Calculated properties

[SCAN] α-GeTe (R3m), -3% uniaxial strain along [1-100]: volume = 26 Å³/atom; vs expt.: unstrained GeTe (Fm-3m): volume = 27.27 Å³/atom (diffraction)
[DFT-PBE] Zn2Ta (Fd-3m, no. 227): volume = 15 Å³/atom